Simulation summary

Crystal	Space group	Theory	Volume [Å³/atom]	experiment
TiSi2-type RuAl2	-	PBE	14.1	-
monoclinic Li2TiO3	-	r2SCAN	8.8	volume = 8.86 Å³/atom (diffraction)
antiperovskite Cr3PtN	-	PBEsol	11.1	-
TlSe-type KInS2	I4/mcm	r²SCAN+rVV10	24.8	KInS2 (C2/c): volume = 27.91 Å³/atom (diffraction)
Nd2RuOs3B4	C2	PBE	15.2	-
NbBe2H9	P1	r2SCAN	8.2	-
orthorhombic Th2Pd2Sn	No. 65	r2SCAN	24.2	-
Au2Sb3	R-3m	r²SCAN+rVV10	23.9	-